DFT results

- Cd6S3Se2Te (P31m), +3% uniaxial strain along [1-100]: WC computed smallest valence-to-conduction band gap at the same k-point 0.306 eV
- YLuAl₂O₆ (I4̄2m): PBEsol0 computed smallest valence-to-conduction band gap at the same k-point 6.122 eV
- Na2MgSe2 (Ibam), -2.4% uniaxial strain along [001]: PBEsol lattice parameter a 7.031 Å, lattice parameter b 11.42 Å, lattice constant c 6.150 Å, D_calc 3.069 g/cm³, mean nearest-neighbour distance 2.685 Å, minimum distance from Se to its nearest neighbors 2.561 Å
- AgO (argentic oxide) (P4₂/mmc), -0.75% biaxial strain parallel to (001): LDA DOS near EF (about ±0.2 eV) 0.455 states/eV per atom, mean magnitude of the group velocity on the Fermi surface 3.533 10⁵ m/s, elastic strain energy 0.582 meV atom⁻¹, avg. in-plane stress (+ = tension) -0.786 GPa
- thortveitite-type indium digermanate (C2/m), +1% strain along the [001] axis, no transverse cell relaxation: PET-OMat-S (machine-learned potential) (remark: without LO-TO splitting) highest Γ-point phonon frequency 944 cm^-1
- Zn₈S₅Se₃ (P3m1), -1% [11̄00] uniaxial strain: r2SCAN average Poisson strain 0.292 %
- NbCoB (P6̄2m): LDA DOS near EF (about ±0.2 eV) 0.915 states/eV per atom
- Cd₂HgSeTe₂ (I4̄m2): PBEsol+D3 softest optical mode frequency at q = 0 (negative if unstable) 19.07 cm^-1
- antifluorite K2Se (Fm-3m), +3% biaxial strain in the (001) plane: HSE06@PBE computed Eg 2.9 eV
- SnGeBi₄Te₈, freestanding sheet, uniaxially strained in-plane by +3%, normal to a shortest lattice vector, remaining dimensions unchanged: rev-vdW-DF2 ionization potential 5.1 eV
- Y3AlO6 (Cm): MACE-MPA-0 (machine-learned potential) softest optical mode frequency at q = 0 (negative if unstable) 94.23 cm^-1
- AuCu₃Sn₄ (C2/m): PBEsol enthalpy of formation -0.1 eV/atom
- In₃AsSb₂ (I4̄m2), +1.5% biaxial strain parallel to (100): HSE06 (remark: doubtful: the step to a band edge, which was taken from another method's bands, may not hold here) computed Eg 0.0 eV
- NiSi₂ (nickel disilicide) (Fm3̄m), -1.5% biaxial strain parallel to (001): AM05 average volume per atom 13 Å^3/atom [measured: unstrained NiSi2 (Fm-3m): volume = 13.17 Å³/atom (diffraction)]
- zincblende aluminum monophosphide: r2SCAN enthalpy of formation -0.7 eV/atom [measured: formation enthalpy = -166.5 kJ/mol (single crystal, 298 K)]
- InGaPAs (Pmm2): PBE0 computed Eg 1.5 eV
- Zr₃InN₄ (Pm3̄m): r2SCAN DOS near EF (about ±0.2 eV) 0.284 states/eV per atom, G_Hill 119.4 GPa, E_Hill 304.1 GPa, single-crystal elastic constant C11 441.6 GPa, single-crystal elastic constant C12 115.6 GPa, single-crystal elastic constant C44 96.71 GPa
- Y₃TlZnP₄ (P4̄3m), +1.6% biaxial strain parallel to (001): WC elastic strain energy 2.908 meV atom⁻¹, avg. in-plane stress (+ = tension) 0.997 GPa
- Na₂LaYO₄ (C2/m), -2% [100] uniaxial strain: r2SCAN computed Eg 4.7 eV
- Ta₃NbC₄ (Pmmm): PET-OMAD-S (machine-learned potential) average volume per atom 11 Å^3/atom
- BiAs (bismuth arsenide) (P6₃mc): revPBE relative total energy (R3m phase taken as zero) 74.30 meV atom⁻¹
- Ti7C3N4 (I4mm), at 3 GPa: LAK average volume per atom 10 Å^3/atom
- InTeCl (indium telluride chloride) (P6₃mc): PBE+D3(BJ) (remark: doubtful) ⟨ε∞⟩ 7.897, n∞ (orientational average) 2.810
- GaAlPAs (P3m1), +1% (0001) biaxial strain, out-of-plane dimension fixed: GW (G0W0@PBE) computed Eg 1.7 eV
- GaAl2As3 (Imm2), at 1.5 GPa: GLLB-SC direction-averaged hole mass mh (harmonic mean) 0.237 mₑ
- AlI₃O₉ (P6₃): WC (remark: doubtful: it includes the strain energy of another functional's geometry) enthalpy of formation -0.8 eV/atom
- WMoS₂Se₂ (P6̄m2), -3% biaxial strain parallel to (0001): GFN1-xTB (tight binding) (remark: doubtful: it relaxed to a cell whose proportions differ from the given one's by over 8%) average volume per atom 17 Å^3/atom
- ScBi2FeO6 (R3), -1.2% uniaxial strain along [0001]: PBEsol average volume per atom 13 Å^3/atom
- Zn₄S₃Se (P3m1): Stillinger-Weber (force field) average volume per atom 21 Å^3/atom
- WO3 (Cmcm): MACE-MPA-0 (machine-learned potential) softest optical mode frequency at q = 0 (negative if unstable) -47.42 cm^-1
- Ta₂W₂NbC₅ (C2), under 8 GPa: PBEsol average volume per atom 11 Å^3/atom
- rocksalt rubidium chloride (Fm3̄m): RPBE total (electronic + ionic) dielectric constant 7 [measured: static permittivity = 4.92 (298 K)]